Simulation summary

## gamma-WAg₂O₄
DD-r2SCANH with spin-orbit coupling results
calculated electronic band gap: 4.10 eV
experiment: band gap = 3.21 eV (powder, diffuse reflectance)

## hexagonal Pd₅Sr₄As₃ (space group P6̄m2)
DFT-r2SCAN results
bulk modulus B: 70 GPa

## tetragonal Ti₄HfN₄ (space group I4/m)
r2SCAN, from the optical spectrum results
ω_p,intra: 4.16 eV

## ZrTe4 (space group P4/mcc), temperature: 600
DFT-HSE06 results
fraction of the scattering of heat-carrying phonons arising from four-phonon (4ph) processes in an HSE06 Boltzmann transport calculation at 600 K: 6.5 %
phonon MFP at 50% of cumulative κ_L at 600 K from the HSE06 Boltzmann transport equation: 27.7 nm